Simulation summary

NaCl-type YAs
functional: PBE
Hill-averaged Poisson ratio: 0.227
v_L (polycrystal): 5.139 km/s
speed of sound (shear waves, polycrystal): 3.054 km/s
Debye temperature from elastic constants: 345.6 K

rock salt YSe
functional: PET-OMAD-S (machine-learned potential)
Hill-averaged Poisson ratio: 0.358

CsCl-type OsAl
functional: PBEsol
Hill-averaged Poisson ratio: 0.285
v_L (polycrystal): 5.640 km/s
speed of sound (shear waves, polycrystal): 3.094 km/s
Debye temperature from elastic constants: 432.0 K

rock salt KF, at 5 GPa
functional: PBE
Hill-averaged Poisson ratio: 0.326
v_L (polycrystal): 5.399 km/s
speed of sound (shear waves, polycrystal): 2.746 km/s
Debye temperature from elastic constants: 352.4 K
experimental value: KF (Fm-3m) at ambient pressure: Poisson's ratio 0.28, longitudinal speed of sound 4.641 km/s (298 K), Debye temperature 336 K (measured at about half the Debye temperature); KF (NaCl structure, Fm-3m) at ambient pressure: transverse speed of sound 2.548 km/s (polycrystal, derived from elastic constants and density, VRH average)